Sc₂Ge₂O₅ in P3̄m1
functional: LDA
median optical transition energy E_med: 4.808 eV

Mg₃As₂ in C2/m
functional: DD-RSH-CAM
calculated smallest direct gap: 1.649 eV
lab value: Mg3As2 (cubic, Ia-3): band gap = 2.6 eV

ZrSiS in P4/nmm, (110) in-plane biaxial strain of -3%
functional: WC
remark: without LO-TO splitting
highest phonon wavenumber at q = 0 (without LO–TO splitting): 438 cm-1
lab value: unstrained ZrSiS (tetragonal PbFCl-type, P4/nmm): highest zone-centre phonon = 347 cm⁻¹ (single crystal, 300 K, Raman spectroscopy)

UNiGa5 in P4/mmm
functional: HSE06
remark: not the ground state
net magnetization: 0.29 μB/atom

Co₄CuAl₅ in R3̄m, (0001) in-plane biaxial strain of +1%
functional: v2-sregTM
calculated energy band gap: 0.00 eV

SrCdCu₂As₂ in P3̄m1
functional: r2SCAN
D(E) averaged from about 0.2 eV below to about 0.2 eV above EF: 0.103 states/eV per atom

AsTe₂ in R3̄m
functional: r2SCAN+D3(BJ)
remark: doubtful
length of lattice vector c: 36.62 angstrom

Zr₃S₂Se₂Te₂ in P3m1, P3m1 ordering, 17% unlike pairs
functional: r2SCAN+D3(BJ)
D(E) averaged from about 0.4 eV below to about 0.4 eV above EF: 0.251 states/eV per atom
total energy with respect to the P3m1 configuration with 33% unlike-atom pairs: 3.955 meV per atom